Simulation summary

With Stillinger-Weber (force field), we obtain for Hg₆STe₅ in Cm (remark: without LO-TO splitting) a highest Γ-point phonon frequency of 318 cm-1.
Calculations on CdS (cadmium sulphide) in F4̄3m (in the CdSe lattice) with PBE+D3(BJ) (remark: without LO-TO splitting) yield a highest Γ-point phonon frequency of 180 cm-1. Experiment gives CdS (F-43m) a highest zone-centre phonon of 246 cm⁻¹ (film, 4.1 nm, 100 K, in situ resonant Raman).
With MACE-MPA-0 (machine-learned potential), we obtain for ordered Hf₀.₅Zr₀.₅GeO₄ in P4̄m2 (remark: without LO-TO splitting) a highest Γ-point phonon frequency of 700 cm-1.
With PBEsol, we obtain for In4SeS3 in Pm (remark: without LO-TO splitting) a highest Γ-point phonon frequency of 308 cm-1.